GeSi2O6 (C2, monoclinic), +1.2% biaxial strain in the (010) plane by DFT (PBE) -> calculated min. direct gap 4.522 eV
Sc3InN4 (C2/m, monoclinic) by HSE03 -> calculated min. direct gap 2.284 eV
ScPbAsBr2 (P-6m2, hexagonal), on the lattice of ScPbPBr2 by HSE06 hybrid DFT -> calculated min. direct gap 1.578 eV
orthorhombic barium titanate, +1.5% uniaxial strain along [100] by HSE06 hybrid DFT -> calculated min. direct gap 4.080 eV [observed: unstrained BaTiO3 (tetragonal, P4mm): smallest direct gap = 3.13 eV (single crystal, 298 K, from k^2 extrapolation, optical absorption edge)]
CdZn5O6 (Cm), on the lattice of MgZn5O6 by BLYP -> calculated min. direct gap 0.731 eV
Be2ZnCd3Te6 (P1, triclinic) by HSE06@PBE -> calculated min. direct gap 2.229 eV
TiWO5 (Pm, monoclinic), at 2.5 GPa by DFT (PBEsol) -> calculated min. direct gap 1.452 eV
fluorite-type tin dioxide (Fm-3m, cubic) by DFT-LDA -> calculated min. direct gap 1.779 eV [observed: SnO2 (P42/mnm): band gap = 3.6 eV (n-type)]
In2BAlN4 (Pm, monoclinic) by r²SCAN+rVV10 -> calculated min. direct gap 0.870 eV
MgCdZn2O4 (Pm, monoclinic), +1.2% uniaxial strain along [010] by HSE06@PBE -> calculated min. direct gap 2.340 eV
K2GeF6 (potassium hexafluorogermanate) (P-3m1, trigonal) by AM05 -> calculated min. direct gap 6.369 eV
InGa3O6 (Cm) by r2SCAN meta-GGA -> calculated min. direct gap 2.595 eV [observed: In0.5Ga1.5O3 (alloy, monoclinic beta-Ga2O3 type (dominant), C2/m): band gap = 4.55 eV (film)]
AgAu3O2 (R-3m, rhombohedral) by PBE0 -> calculated min. direct gap 2.808 eV
In5P3As2 (R3m, rhombohedral), +2.4% biaxial strain in the (0001) plane by PBE+D3 (remark: doubtful: the gap is so narrow that the bands may be crossed or inverted) -> calculated min. direct gap 0.118 eV [observed: In5P3As2 (alloy, F-43m): band gap = 0.93 eV (film, 4 K, photoluminescence)]
W4S5Te3 (Cm, monoclinic), -3.6% biaxial strain in the (100) plane by GLLB-SC -> calculated min. direct gap 0.919 eV
Y2O3 (yttrium oxide) (P-421c, tetragonal) by TPSS -> calculated min. direct gap 3.804 eV [observed: Y2O3 (Ia-3): band gap = 5.6 eV (approximate)]
MgZnO2 (P3m1), +3% biaxial strain in the (0001) plane, other dimensions held by HSE06@PBE -> calculated min. direct gap 2.936 eV [observed: MgZnO2 (alloy, P63mc): band gap = 4.5 eV (film)]
MgZnIn4O8 (F-43m, cubic) by DFT (PBE) -> calculated min. direct gap 1.529 eV
K3Sb2Cl9 (P321, trigonal), -3% biaxial strain in the (0001) plane by r2SCAN meta-GGA -> calculated min. direct gap 2.864 eV
Al3PAsSb (P3m1, trigonal), at 6 GPa by HSE06@PBE -> calculated min. direct gap 1.473 eV
GaP (gallium phosphide) by PW91 -> calculated min. direct gap 1.541 eV [observed: smallest direct gap = 2.76 eV (300 K)]
PbGe3S4 (Pm, monoclinic) by HSE06@PBE -> calculated min. direct gap 1.838 eV
Ag2AuCl3 (P-3m1, trigonal), on the lattice of Ag2AuBr3 by DFT (PBE) (remark: doubtful: the gap is so narrow that the bands may be crossed or inverted) -> calculated min. direct gap 0.258 eV
antifluorite lithium telluride, at 2 GPa by GW (G0W0 from PBE) -> calculated min. direct gap 4.838 eV
GaAl2PAs2 (P3m1, trigonal), +1.5% uniaxial strain along [0001], other dimensions held by GW (G0W0 from PBE) -> calculated min. direct gap 1.724 eV
Ga7P5As2 (R3m) by DFT (PBE) -> calculated min. direct gap 0.994 eV
MgCd2ZnO4 (Pm, monoclinic) by HSE06@PBE -> calculated min. direct gap 2.036 eV
Ga8As7P (P3m1) by HSE06@PBE -> calculated min. direct gap 1.341 eV
Bi2Sb2Se3Te3 (R3m, rhombohedral), +2% uniaxial strain along [11-20] by PBE+D3(BJ) -> calculated min. direct gap 0.197 eV
InGaS3 (Cm, monoclinic) by HSE06@PBE -> calculated min. direct gap 2.196 eV [observed: InGaS3 (P61): band gap = 2.73 eV (imaging spectroscopic ellipsometry)]
ScTeCl, sheet, +1% biaxial strain in its plane by HSEsol -> calculated min. direct gap 2.389 eV
chalcopyrite silver aluminum selenide, -1.5% biaxial strain in the (100) plane by PBE0@PBE -> calculated min. direct gap 2.816 eV [observed: unstrained AgAlSe2 (I-42d): band gap = 2.55 eV]